Relaxed structures from a DFT study of interstitial Co in HfO2 (P42/nmc)

They can include metastable forms and reference structures, such as a clean host or a free molecule. Learned potentials proposed many of the starting structures, and made any amorphous part.

A periodic cell (CoHf20O40, charge +4, atomic moments summing to 2.9 μB), relaxed in r2SCAN with forces of up to 0.36 eV/Å left:
61
Lattice="3.5764 7.1528 -5.2019 3.5764 7.1528 5.2019 7.1528 -3.5764 -5.2019" pbc="T T T"
O 9.723 2.595 -7.902
O 8.035 4.533 -7.566
Hf 6.269 4.483 -6.469
Hf 9.791 4.497 -6.465
O 6.329 6.456 -5.757
O 6.267 2.659 -5.4
O 9.805 2.69 -5.39
O 9.774 6.319 -5.378
O 13.504 9.907 -5.317
O 8.084 0.883 -4.951
O 7.979 4.477 -4.962
O 11.677 8.102 -4.988
O 4.547 4.492 -4.943
O 7.959 8.069 -4.755
O 4.513 7.994 -4.721
Co 6.235 8.027 -4.525
Hf 4.587 2.616 -3.971
Hf 8.028 2.688 -3.957
Hf 11.601 6.314 -3.974
Hf 7.884 -0.796 -3.834
Hf 8.193 6.151 -3.821
Hf 11.611 9.816 -3.831
Hf 4.274 6.108 -3.737
Hf 8.214 9.944 -3.745
O 6.242 6.582 -3.185
O 6.248 9.465 -3.184
O 2.707 2.637 -3.111
O 6.19 -0.877 -2.79
O 6.348 2.652 -2.769
O 9.711 2.674 -2.764
O 9.887 6.192 -2.786
O 9.914 9.887 -2.706
O 4.58 0.953 -2.415
O 7.939 4.614 -2.363
O 11.607 7.95 -2.357
O 8.133 0.698 -2.348
O 4.482 4.496 -2.336
O 4.366 7.992 -2.258
O 8.135 8.041 -2.284
O 8.007 11.57 -2.345
Hf 2.673 0.883 -1.898
Hf 6.349 0.867 -1.37
Hf 9.716 4.46 -1.361
Hf 2.64 4.441 -1.26
Hf 6.249 8.025 -1.339
Hf 9.849 7.995 -1.257
Hf 6.2 4.321 -1.203
Hf 6.292 11.736 -1.196
O 2.544 2.463 -0.551
O 6.237 6.19 -0.472
O 6.307 9.862 -0.472
O 9.881 6.166 -0.182
O 6.146 2.572 -0.118
O 7.981 4.372 0.207
O 4.371 4.417 0.259
O 8.05 7.987 0.251
O 4.474 8.072 0.267
Hf 8.043 6.168 1.216
Hf 4.316 6.289 1.252
O 6.209 6.268 2.092
O 4.339 7.937 2.805

A periodic cell (CoHf20O40, charge +5), relaxed in r2SCAN with forces of up to 0.53 eV/Å left:
61
Lattice="3.5764 7.1528 -5.2019 3.5764 7.1528 5.2019 7.1528 -3.5764 -5.2019" pbc="T T T"
O 9.831 2.478 -8.012
O 8.085 4.479 -7.607
Hf 6.203 4.433 -6.587
Hf 9.704 4.631 -6.404
O 6.286 2.638 -5.456
O 9.799 2.793 -5.465
O 5.77 6.54 -5.526
O 9.8 6.401 -5.352
O 13.645 9.941 -5.417
O 8.136 1.01 -5.051
O 4.527 4.318 -5.073
O 7.912 4.642 -5.044
O 11.755 8.122 -5.017
O 7.777 8.062 -4.945
Co 6.042 8.013 -4.305
Hf 4.578 2.536 -3.968
Hf 8.032 2.83 -4.029
Hf 11.709 6.306 -3.981
Hf 7.976 -0.612 -3.907
Hf 4.416 5.891 -3.883
Hf 11.676 9.821 -3.858
Hf 8.223 6.316 -3.815
Hf 8.195 9.862 -3.834
O 4.272 7.999 -3.686
O 6.274 6.593 -3.071
O 6.259 9.442 -3.096
O 2.752 2.661 -2.932
O 9.733 2.729 -2.85
O 6.26 -0.872 -2.771
O 6.365 2.608 -2.83
O 9.934 6.184 -2.801
O 9.916 9.951 -2.796
O 4.57 0.888 -2.456
O 8.169 0.759 -2.387
O 4.573 4.435 -2.416
O 7.944 4.614 -2.431
O 8.219 8.041 -2.365
O 11.613 7.987 -2.42
O 7.971 11.545 -2.443
O 4.399 7.984 -2.165
Hf 2.698 0.851 -1.71
Hf 9.752 4.461 -1.464
Hf 6.37 0.897 -1.418
Hf 2.67 4.55 -1.352
Hf 6.4 8.004 -1.268
Hf 9.937 7.965 -1.282
Hf 6.248 4.322 -1.221
Hf 6.31 11.735 -1.23
O 6.124 6.156 -0.36
O 6.285 9.829 -0.381
O 2.085 2.268 -0.334
O 6.16 2.572 -0.173
O 9.962 6.161 -0.182
O 4.236 4.342 0.17
O 8.031 4.382 0.158
O 8.022 7.916 0.197
O 4.475 8.092 0.169
Hf 4.391 6.289 1.197
Hf 8.104 6.126 1.278
O 6.263 6.182 2.257
O 4.426 7.943 2.717

A periodic cell (CoHf20O40, charge +7, atomic moments summing to 1.8 μB), relaxed in r2SCAN with forces of up to 0.20 eV/Å left:
61
Lattice="3.5764 7.1528 -5.2019 3.5764 7.1528 5.2019 7.1528 -3.5764 -5.2019" pbc="T T T"
O 10.036 2.817 -7.964
O 7.992 4.433 -7.575
Hf 6.173 4.318 -6.528
Hf 9.766 4.481 -6.402
O 9.857 2.592 -5.403
O 6.208 6.03 -5.427
O 13.632 9.963 -5.396
O 6.222 2.685 -5.327
O 9.793 6.305 -5.319
O 7.872 0.889 -5.017
O 8.182 4.365 -5.039
O 11.7 8.17 -5
O 4.839 8.019 -4.685
O 7.632 8.012 -4.709
Hf 8.099 2.604 -3.955
Hf 4.508 6.007 -4.045
Hf 8.1 6.081 -3.982
Hf 7.686 -0.82 -3.926
Hf 8.351 9.902 -3.921
Hf 11.619 6.326 -3.794
Hf 11.769 9.814 -3.775
Hf 4.664 2.55 -3.743
Co 6.241 8.265 -3.486
O 2.774 2.727 -2.958
O 9.805 2.732 -2.759
O 9.69 6.546 -2.761
O 6.257 6.585 -2.839
O 6.128 -0.966 -2.697
O 6.437 2.552 -2.715
O 9.947 9.713 -2.72
O 8.19 0.688 -2.453
O 4.694 4.493 -2.518
O 7.955 4.607 -2.454
O 7.982 11.513 -2.492
O 11.763 8.067 -2.363
O 4.872 8.652 -2.272
O 7.564 8.704 -2.305
O 4.514 0.939 -2.18
Hf 2.9 4.576 -1.464
Hf 6.437 0.812 -1.351
Hf 9.704 4.508 -1.388
Hf 2.658 0.715 -1.349
Hf 9.981 8.056 -1.251
Hf 6.314 4.28 -1.189
Hf 6.263 11.784 -1.223
Hf 6.243 7.918 -0.869
O 2.61 2.74 -0.448
O 5.99 9.879 -0.277
O 6.154 2.514 -0.179
O 6.289 6.069 -0.132
O 9.776 6.166 -0.15
O 4.504 4.425 0.089
O 7.867 11.401 0.142
O 8.017 4.317 0.204
O 4.447 7.99 0.322
O 7.964 7.996 0.323
O 2.65 2.873 1.008
Hf 4.384 6.133 1.268
Hf 7.936 6.092 1.35
O 6.153 6.323 2.396
O 4.392 8.309 2.994

A periodic cell (CoHf20O40, charge +6, atomic moments summing to 1 μB), relaxed in r2SCAN with forces of up to 0.36 eV/Å left:
61
Lattice="3.5764 7.1528 -5.2019 3.5764 7.1528 5.2019 7.1528 -3.5764 -5.2019" pbc="T T T"
O 9.828 2.477 -8.002
O 8.099 4.471 -7.616
Hf 6.219 4.382 -6.608
Hf 9.704 4.653 -6.387
O 9.799 2.807 -5.455
O 5.709 6.624 -5.496
O 6.292 2.619 -5.446
O 13.645 9.942 -5.397
O 9.779 6.428 -5.326
O 8.151 0.999 -5.068
O 4.555 4.331 -5.085
O 7.89 4.655 -5.051
O 11.755 8.13 -5.044
O 7.737 8.064 -4.942
Co 6.032 7.995 -4.318
Hf 4.602 2.542 -3.968
Hf 8.044 2.826 -4.036
Hf 11.718 6.32 -3.991
Hf 7.947 -0.606 -3.913
Hf 4.397 5.881 -3.867
Hf 11.684 9.822 -3.864
Hf 8.251 6.303 -3.788
Hf 8.206 9.878 -3.838
O 4.263 8 -3.665
O 6.274 6.608 -3.082
O 6.253 9.393 -3.124
O 2.757 2.659 -2.93
O 6.387 2.615 -2.816
O 9.731 2.733 -2.837
O 9.957 6.18 -2.777
O 9.926 9.941 -2.786
O 6.261 -0.873 -2.749
O 4.59 0.899 -2.461
O 7.974 11.52 -2.457
O 8.189 0.749 -2.406
O 4.577 4.429 -2.425
O 7.948 4.638 -2.431
O 8.224 8.037 -2.364
O 11.62 7.989 -2.437
O 4.392 7.972 -2.179
Hf 2.707 0.862 -1.765
Hf 9.76 4.456 -1.461
Hf 6.397 0.904 -1.422
Hf 2.672 4.569 -1.351
Hf 9.946 7.954 -1.29
Hf 6.248 4.317 -1.217
Hf 6.402 8.002 -1.249
Hf 6.321 11.743 -1.235
O 6.098 6.155 -0.36
O 6.291 9.838 -0.389
O 2.04 2.208 -0.323
O 6.142 2.562 -0.157
O 9.949 6.162 -0.159
O 4.221 4.336 0.16
O 8.019 4.38 0.15
O 8.006 7.913 0.204
O 4.466 8.109 0.159
Hf 4.386 6.299 1.187
Hf 8.109 6.119 1.286
O 6.268 6.187 2.279
O 4.431 7.933 2.692

A periodic cell (CoHf20O40, charge +7, atomic moments summing to 1.9 μB), relaxed in r2SCAN with forces of up to 0.31 eV/Å left:
61
Lattice="3.5764 7.1528 -5.2019 3.5764 7.1528 5.2019 7.1528 -3.5764 -5.2019" pbc="T T T"
O 8.198 4.297 -7.64
Hf 6.394 4.319 -6.47
Hf 9.85 4.673 -6.434
O 6.376 6.238 -5.553
O 13.471 9.945 -5.522
O 6.285 2.565 -5.361
O 9.785 6.363 -5.365
O 4.609 4.415 -5.154
O 8.172 4.381 -5.064
O 8.058 8.018 -5.09
O 8.257 1.022 -4.996
O 11.679 8.138 -5.046
Hf 4.554 6.278 -4.422
Hf 8.12 -0.753 -4.018
Hf 4.514 2.608 -4.037
Hf 8.147 6.202 -3.983
Hf 11.717 6.431 -3.887
Hf 7.947 9.596 -3.87
Hf 11.483 9.882 -3.909
Hf 4.681 -0.88 -3.822
Hf 7.987 2.715 -3.802
O 3.152 5.696 -2.965
O 9.871 2.759 -2.944
O 5.964 5.762 -2.945
O 6.437 -1.002 -2.752
O 2.799 2.804 -2.79
O 6.221 2.897 -2.757
O 9.897 6.337 -2.829
O 9.731 9.824 -2.754
O 6.178 9.818 -2.724
O 4.639 0.924 -2.497
O 8.201 4.57 -2.472
O 7.902 7.911 -2.496
O 11.553 8.169 -2.461
O 7.994 1.028 -2.425
O 4.509 7.742 -2.304
O 8.087 11.728 -2.322
Co 4.53 6.01 -1.751
Hf 2.861 0.912 -1.398
Hf 9.724 8.036 -1.416
Hf 6.281 0.986 -1.253
O 4.536 4.315 -1.337
Hf 2.457 4.362 -1.313
Hf 6.616 4.394 -1.276
Hf 9.979 4.622 -1.347
Hf 6.159 11.743 -1.338
Hf 6.268 8.298 -1.203
O 3.161 6.256 -0.517
O 5.883 6.261 -0.489
O 2.789 2.706 -0.154
O 9.922 6.386 -0.186
O 6.332 9.992 -0.163
O 6.292 2.719 -0.091
O 0.979 1.026 0.136
O 7.91 7.978 0.127
O 8.061 4.577 0.187
O 4.507 8.289 0.19
O 4.5 4.509 1.387
Hf 4.545 6.59 1.359
O 6.402 6.363 2.231
O 4.588 8.137 2.793

A periodic cell (CoHf20O40, charge +6, atomic moments summing to 1 μB), relaxed in r2SCAN with forces of up to 0.32 eV/Å left:
61
Lattice="3.5764 7.1528 -5.2019 3.5764 7.1528 5.2019 7.1528 -3.5764 -5.2019" pbc="T T T"
O 9.706 2.593 -7.946
O 8.015 4.374 -7.457
Hf 9.899 4.453 -6.605
O 6.235 6.223 -6.601
Hf 6.191 4.143 -6.541
O 6.233 2.434 -5.388
O 9.62 6.156 -5.433
O 13.42 9.744 -5.4
O 9.733 2.783 -5.348
O 8.127 0.805 -5.027
O 11.546 7.942 -5.003
O 7.951 8.042 -5.049
O 4.841 4.459 -4.719
O 7.585 4.465 -4.703
Hf 4.48 2.45 -3.987
Hf 8.03 2.493 -3.955
Hf 8.037 -0.967 -3.949
Hf 4.167 6.342 -3.929
O 6.206 6.418 -3.87
Hf 8.246 6.362 -3.897
Hf 11.743 6.286 -3.787
Hf 11.502 9.715 -3.835
Hf 7.894 9.82 -3.815
Co 6.212 4.69 -3.456
O 6.23 2.938 -2.873
O 6.308 -1.026 -2.802
O 9.698 2.849 -2.772
O 9.916 6.158 -2.764
O 9.735 9.747 -2.782
O 2.829 2.809 -2.712
O 6.113 9.806 -2.721
O 4.541 0.895 -2.472
O 7.894 0.977 -2.437
O 4.508 7.856 -2.434
O 7.948 7.936 -2.408
O 11.588 7.983 -2.361
O 4.757 4.942 -2.247
O 7.634 4.991 -2.235
O 7.918 11.515 -2.222
Hf 6.072 11.617 -1.369
Hf 2.774 1.136 -1.326
Hf 9.948 4.44 -1.303
Hf 9.754 7.888 -1.333
Hf 6.188 0.79 -1.187
Hf 2.636 4.549 -1.23
Hf 6.224 8.127 -1.185
Hf 6.199 4.454 -0.817
O 9.783 6.191 -0.174
O 6.182 2.57 -0.121
O 2.691 2.725 -0.124
O 6.124 6.322 -0.075
O 6.392 9.907 -0.136
O 0.862 0.882 0.086
O 7.975 7.907 0.167
O 4.449 8.179 0.163
O 8.003 4.378 0.331
O 4.369 4.502 0.362
Hf 8.15 6.168 1.323
Hf 4.342 6.422 1.258
O 6.223 6.148 2.309
O 4.571 8.06 2.754

A periodic cell (CoHf20O40, atomic moments summing to 1 μB), relaxed in r2SCAN with forces of up to 0.15 eV/Å left:
61
Lattice="3.5764 7.1528 -5.2019 3.5764 7.1528 5.2019 7.1528 -3.5764 -5.2019" pbc="T T T"
O 9.805 2.641 -8.093
O 8.054 4.496 -7.561
Co 11.677 6.258 -7.183
Hf 6.294 4.467 -6.516
Hf 9.822 4.466 -6.494
O 6.151 2.681 -5.543
O 9.922 2.694 -5.476
O 6.359 6.252 -5.529
O 9.639 6.265 -5.497
O 13.363 9.829 -5.477
O 8.04 1.009 -4.995
O 4.48 4.517 -4.966
O 8.017 8.118 -4.989
O 8.032 4.412 -4.946
O 11.61 7.99 -4.925
Hf 8.083 -0.886 -4.295
Hf 4.486 2.653 -4.014
Hf 8.053 6.283 -3.995
Hf 11.636 9.815 -3.979
Hf 4.473 6.236 -3.862
Hf 11.618 6.254 -3.857
Hf 8.076 9.853 -3.914
Hf 8.077 2.702 -3.847
O 6.33 -0.9 -2.956
O 2.722 2.693 -2.996
O 6.262 9.913 -3.037
O 6.24 2.73 -2.927
O 9.905 2.725 -2.887
O 6.298 6.217 -2.911
O 9.808 6.255 -2.928
O 9.865 9.811 -2.91
O 4.505 0.899 -2.4
O 4.479 4.511 -2.361
O 8.047 8.058 -2.402
O 8.114 11.649 -2.383
O 8.075 1.092 -2.262
O 8.067 4.423 -2.34
O 4.493 7.86 -2.271
O 11.626 8.008 -2.35
Hf 2.723 0.858 -1.383
Hf 2.7 4.529 -1.362
Hf 6.265 4.451 -1.361
Hf 9.829 8.072 -1.377
Hf 6.251 0.914 -1.305
Hf 9.848 4.433 -1.343
Hf 6.321 7.954 -1.303
Hf 6.355 11.667 -1.326
O 2.606 2.694 -0.444
O 9.907 6.258 -0.379
O 6.419 9.822 -0.405
O 6.32 2.7 -0.293
O 6.221 6.205 -0.287
O 0.914 0.793 0.214
O 4.455 4.439 0.227
O 8.061 7.969 0.213
O 8.096 4.489 0.255
O 4.502 8.094 0.278
Hf 4.504 6.253 1.224
Hf 8.093 6.23 1.316
O 6.281 6.317 2.286
O 4.49 8.102 2.858

A periodic cell (CoHf20O40, charge -1), relaxed in r2SCAN with forces of up to 0.18 eV/Å left:
61
Lattice="3.5764 7.1528 -5.2019 3.5764 7.1528 5.2019 7.1528 -3.5764 -5.2019" pbc="T T T"
O 9.629 2.599 -7.979
O 7.967 4.505 -7.59
Hf 9.775 4.534 -6.508
Hf 6.31 4.379 -6.107
O 6.582 6.321 -5.66
O 9.624 6.289 -5.529
O 6.389 2.438 -5.366
O 9.862 2.78 -5.435
O 13.35 9.788 -5.358
O 8.075 4.402 -4.876
O 4.576 4.48 -4.862
O 8.145 8.147 -4.928
O 11.434 8.075 -4.717
O 8.363 0.838 -4.618
Hf 8.101 -1.073 -4.005
Hf 8.018 6.334 -4.008
Hf 4.488 2.608 -3.88
Hf 11.475 10.013 -3.935
Hf 8.033 9.873 -3.828
Hf 8.089 2.631 -3.748
Hf 4.278 6.175 -3.728
Hf 11.636 6.356 -3.713
O 6.231 5.927 -3.123
O 6.233 2.833 -2.865
O 9.745 6.259 -2.872
O 9.86 9.39 -2.882
O 6.408 -0.935 -2.826
O 2.753 2.604 -2.842
O 9.992 2.599 -2.763
O 6.128 9.835 -2.75
O 4.631 0.951 -2.367
O 4.445 7.878 -2.389
O 7.827 7.902 -2.385
O 8.136 4.323 -2.289
O 4.363 4.504 -2.234
O 8.153 11.153 -2.153
O 8.051 1.17 -2.076
O 11.617 7.687 -2.013
Hf 2.719 0.893 -1.421
Hf 6.28 4.54 -1.444
Hf 9.666 7.952 -1.407
Hf 9.86 4.409 -1.255
Hf 6.34 11.644 -1.318
Hf 6.155 8.201 -1.223
Hf 6.273 0.989 -1.132
Hf 2.647 4.472 -1.092
O 5.928 6.308 -0.53
O 2.664 2.563 -0.227
O 6.234 2.846 -0.232
O 9.95 6.248 -0.213
O 6.3 9.949 -0.162
O 0.929 0.704 0.221
O 8.077 4.621 0.199
O 7.999 8.023 0.152
O 4.396 8.308 0.162
O 4.234 4.482 0.428
Hf 4.407 6.461 1.127
Hf 8.22 6.335 1.34
O 6.344 6.826 1.945
Co 6.025 4.992 2.148
O 4.429 8.136 2.853

A periodic cell (CoHf20O40, charge -1), relaxed in r2SCAN with forces of up to 0.31 eV/Å left:
61
Lattice="3.5764 7.1528 -5.2019 3.5764 7.1528 5.2019 7.1528 -3.5764 -5.2019" pbc="T T T"
O 9.826 2.959 -8.373
O 7.98 4.594 -7.457
Co 8.044 2.695 -7.206
Hf 9.856 4.376 -6.583
Hf 6.231 4.504 -6.428
O 5.837 2.72 -5.518
O 9.794 6.129 -5.397
O 6.283 6.33 -5.43
O 4.343 4.647 -4.986
O 11.597 7.933 -4.963
O 8.114 0.977 -4.896
O 7.975 4.41 -4.903
O 8.152 8.029 -4.902
Hf 11.617 9.86 -4.324
Hf 4.387 2.808 -3.983
Hf 8.021 -0.841 -3.91
Hf 8.059 6.214 -3.912
Hf 4.533 6.342 -3.877
Hf 7.988 9.78 -3.876
Hf 8.007 2.695 -3.824
Hf 11.601 6.233 -3.842
O 9.86 2.493 -3.065
O 9.839 9.677 -3.119
O 6.178 2.898 -3.015
O 2.662 2.602 -2.851
O 6.293 6.167 -2.869
O 6.217 9.989 -2.884
O 6.271 -0.916 -2.814
O 9.806 6.314 -2.809
O 4.364 4.547 -2.4
O 8.12 11.607 -2.394
O 4.509 0.882 -2.274
O 7.954 0.95 -2.336
O 8.104 4.454 -2.346
O 11.678 7.955 -2.252
O 4.564 8.071 -2.344
O 7.962 8.1 -2.312
Hf 2.657 0.905 -1.375
Hf 6.204 4.477 -1.413
Hf 9.811 8.172 -1.355
Hf 6.28 11.658 -1.429
Hf 6.244 0.741 -1.226
Hf 2.696 4.466 -1.209
Hf 9.812 4.662 -1.24
Hf 6.256 8.062 -1.177
O 6.416 2.659 -0.515
O 9.637 2.747 -0.547
O 3.161 6.261 -0.373
O 6.177 6.227 -0.295
O 6.334 9.91 -0.307
O 2.653 2.631 -0.227
O 9.871 6.414 -0.195
O 4.576 4.33 0.219
O 8.051 4.631 0.227
O 0.801 0.933 0.257
O 4.629 8.103 0.336
O 7.892 8.042 0.35
Hf 4.519 6.188 1.218
Hf 8.046 6.33 1.372
O 6.253 6.362 2.35
O 4.395 8.058 2.894

A periodic cell (CoHf20O40, charge -2, atomic moments summing to 0.8 μB), relaxed in r2SCAN with forces of up to 0.25 eV/Å left:
61
Lattice="3.5764 7.1528 -5.2019 3.5764 7.1528 5.2019 7.1528 -3.5764 -5.2019" pbc="T T T"
O 9.886 2.581 -8.107
O 8.046 4.22 -7.307
Hf 6.178 4.448 -6.558
Hf 9.823 4.405 -6.368
O 9.835 2.538 -5.489
O 9.983 6.235 -5.468
O 6.241 2.764 -5.417
O 6.221 6.145 -5.426
O 13.258 10.071 -5.412
O 8.086 7.825 -5.052
O 7.811 0.781 -4.983
O 4.347 4.483 -4.892
O 11.607 8.096 -4.841
O 8.241 4.431 -4.73
Hf 8.09 9.684 -4.111
Hf 11.693 6.152 -4.011
Hf 7.922 -0.936 -3.861
Hf 8.257 2.476 -3.925
Hf 4.496 6.329 -3.892
Hf 4.696 2.776 -3.793
Hf 8.12 6.168 -3.752
Hf 11.599 9.884 -3.768
O 6.208 9.231 -3.253
O 2.746 3.045 -3.155
O 9.838 3.208 -2.884
O 6.248 6.36 -2.916
O 6.114 -0.879 -2.807
O 6.474 2.82 -2.823
O 9.98 6.34 -2.85
O 9.687 9.946 -2.831
O 4.505 1.075 -2.415
O 8.121 7.977 -2.371
O 8.064 0.895 -2.303
O 4.614 4.504 -2.319
O 4.348 7.984 -2.35
O 11.591 8.274 -2.244
O 7.938 12.043 -2.18
O 8.101 4.88 -2.039
Hf 2.749 4.423 -1.474
Hf 6.277 8.038 -1.453
Hf 10.028 4.582 -1.392
Hf 2.787 0.741 -1.26
Hf 6.279 0.816 -1.3
Hf 9.843 8.094 -1.27
Hf 6.346 4.453 -1.163
Hf 6.192 11.71 -0.939
O 2.962 2.648 -0.562
O 5.929 9.762 -0.477
O 6.251 2.576 -0.276
O 6.312 6.368 -0.295
O 9.684 6.253 -0.215
O 0.947 0.914 0.15
O 8.005 8.229 0.209
O 4.745 4.455 0.264
O 4.343 7.931 0.285
O 7.723 4.518 0.552
Hf 7.985 6.422 1.176
Hf 4.398 6.142 1.319
Co 2.852 3.957 2.083
O 6.347 6.283 2.392
O 4.703 8.275 2.831

A periodic cell (CoHf20O40, charge -3), relaxed in r2SCAN with forces of up to 0.24 eV/Å left:
61
Lattice="3.5764 7.1528 -5.2019 3.5764 7.1528 5.2019 7.1528 -3.5764 -5.2019" pbc="T T T"
O 9.933 2.466 -8.248
O 8.028 4.311 -7.445
Hf 6.243 4.495 -6.473
Hf 9.798 4.647 -6.443
O 9.487 2.74 -5.704
O 6.285 2.711 -5.49
O 6.212 6.262 -5.514
O 9.606 6.422 -5.526
O 4.527 4.374 -4.937
O 7.964 4.569 -4.909
O 7.796 0.885 -4.781
O 11.424 8.008 -4.767
O 7.71 8.126 -4.695
Hf 8.131 2.767 -4.019
Hf 4.554 6.279 -3.998
Hf 8.063 -0.887 -3.855
Hf 11.782 6.248 -3.876
Hf 4.605 2.685 -3.808
Hf 8.135 6.345 -3.836
Hf 11.572 9.795 -3.618
O 9.903 2.858 -3.087
O 6.22 -1.109 -2.923
O 6.405 2.682 -2.892
O 2.797 2.824 -2.858
O 6.26 6.345 -2.914
O 9.994 6.262 -2.913
O 9.657 9.702 -2.851
O 6.324 9.688 -2.838
O 8.148 4.738 -2.41
O 8.079 11.687 -2.424
O 8.122 0.529 -2.311
O 4.648 4.449 -2.334
O 4.415 7.985 -2.306
O 4.574 0.979 -2.227
O 11.654 8.067 -2.199
O 8.092 7.758 -2.134
Hf 10.009 4.535 -1.481
Hf 2.859 4.567 -1.399
Hf 6.248 8 -1.389
Hf 6.496 4.375 -1.285
Hf 6.312 11.587 -1.282
Hf 2.835 0.971 -1.16
Hf 6.514 1.169 -1.243
Hf 9.869 8.032 -1.212
Co 8.584 2.799 -0.617
O 6.93 13.435 -0.584
O 5.626 2.769 -0.351
O 2.604 2.841 -0.275
O 9.742 6.166 -0.278
O 6.199 6.328 -0.229
O 6.17 9.767 -0.236
O 1.041 0.975 0.286
O 4.182 4.719 0.285
O 4.254 8.08 0.271
O 8.127 8.08 0.375
O 7.691 4.454 0.468
Hf 4.391 2.896 1.222
Hf 8.09 6.266 1.278
Hf 4.645 6.359 1.349
O 6.385 6.237 2.383
O 4.717 8.098 2.794

A periodic cell (CoHf20O40, charge -1), relaxed in r2SCAN with forces of up to 0.29 eV/Å left:
61
Lattice="3.5764 7.1528 -5.2019 3.5764 7.1528 5.2019 7.1528 -3.5764 -5.2019" pbc="T T T"
O 9.92 2.392 -8.267
O 8.074 4.378 -7.498
Hf 6.226 4.475 -6.484
Hf 9.779 4.666 -6.365
O 9.502 2.722 -5.747
O 6.4 2.716 -5.482
O 6.194 6.215 -5.471
O 9.768 6.459 -5.411
O 4.541 4.327 -4.981
O 11.659 8.132 -4.991
O 7.892 0.826 -4.893
O 8.06 4.59 -4.882
O 7.712 8.073 -4.643
Hf 8.13 2.686 -4.062
Hf 4.487 6.231 -4.051
Hf 8.014 -0.905 -3.874
Hf 11.703 6.32 -3.932
Hf 4.58 2.669 -3.755
Hf 8.06 6.31 -3.73
Hf 11.55 9.784 -3.528
O 9.903 3.013 -3.162
O 2.726 2.898 -2.939
O 9.947 6.242 -2.868
O 6.153 6.294 -2.858
O 6.223 -0.822 -2.79
O 6.436 2.716 -2.849
O 6.28 9.741 -2.832
O 9.615 9.703 -2.785
O 8.064 11.683 -2.468
O 8.214 0.867 -2.405
O 4.313 8.049 -2.393
O 4.588 4.386 -2.349
O 11.576 8.028 -2.283
O 8.073 4.712 -2.229
O 4.518 1.118 -2.129
O 8.008 7.735 -2.046
Hf 10.045 4.54 -1.501
Hf 6.449 1.043 -1.351
Hf 2.781 4.513 -1.425
Hf 6.11 7.999 -1.412
Hf 6.324 4.485 -1.263
Hf 6.365 11.459 -1.288
Hf 9.797 8.014 -1.166
Hf 2.794 0.907 -1.138
O 6.855 13.338 -0.693
Co 8.602 2.902 -0.47
O 5.841 2.673 -0.302
O 2.68 2.793 -0.28
O 9.763 6.111 -0.202
O 6.274 6.38 -0.178
O 6.238 9.7 -0.245
O 0.992 0.95 0.235
O 4.329 4.698 0.199
O 4.325 8.073 0.191
O 7.608 4.361 0.408
O 8.316 8.047 0.501
Hf 4.404 2.861 1.175
Hf 8.09 6.172 1.245
Hf 4.65 6.37 1.359
O 6.403 6.247 2.415
O 4.742 8.132 2.744

A periodic cell (CoHf20O40, charge -2, atomic moments summing to 0.8 μB), relaxed in r2SCAN with forces of up to 0.29 eV/Å left:
61
Lattice="3.5764 7.1528 -5.2019 3.5764 7.1528 5.2019 7.1528 -3.5764 -5.2019" pbc="T T T"
O 9.952 2.458 -8.219
O 8.051 4.352 -7.468
Hf 6.239 4.505 -6.468
Hf 9.812 4.649 -6.434
O 9.5 2.739 -5.712
O 6.316 2.715 -5.477
O 6.19 6.274 -5.513
O 9.694 6.417 -5.472
O 4.545 4.37 -4.944
O 7.981 4.585 -4.918
O 7.819 0.866 -4.813
O 11.512 8.089 -4.843
O 7.729 8.108 -4.694
Hf 8.124 2.755 -4.046
Hf 4.53 6.285 -4.031
Hf 11.738 6.283 -3.91
Hf 8.065 -0.88 -3.842
Hf 4.595 2.683 -3.788
Hf 8.104 6.336 -3.803
Hf 11.58 9.788 -3.535
O 9.894 2.865 -3.106
O 6.216 -0.985 -2.871
O 6.422 2.673 -2.876
O 2.751 2.827 -2.882
O 6.217 6.299 -2.894
O 9.972 6.257 -2.898
O 6.328 9.721 -2.838
O 9.65 9.701 -2.809
O 8.114 4.707 -2.372
O 8.086 11.689 -2.443
O 8.149 0.628 -2.331
O 4.618 4.382 -2.334
O 4.405 8.035 -2.343
O 4.548 1.038 -2.186
O 11.627 8.053 -2.215
O 8.055 7.753 -2.116
Hf 10.01 4.528 -1.483
Hf 2.835 4.545 -1.397
Hf 6.211 8.021 -1.376
Hf 6.466 1.093 -1.288
Hf 6.418 4.432 -1.296
Hf 6.342 11.556 -1.3
Hf 2.808 0.974 -1.172
Hf 9.831 8.024 -1.185
O 6.893 13.398 -0.611
Co 8.585 2.831 -0.523
O 5.755 2.726 -0.323
O 2.638 2.827 -0.264
O 9.702 6.142 -0.265
O 6.238 6.337 -0.228
O 6.189 9.768 -0.244
O 4.263 4.703 0.237
O 4.304 8.073 0.235
O 0.988 0.986 0.258
O 7.65 4.381 0.43
O 8.166 8.066 0.416
Hf 4.416 2.881 1.203
Hf 8.089 6.204 1.244
Hf 4.644 6.354 1.355
O 6.394 6.235 2.375
O 4.706 8.091 2.77
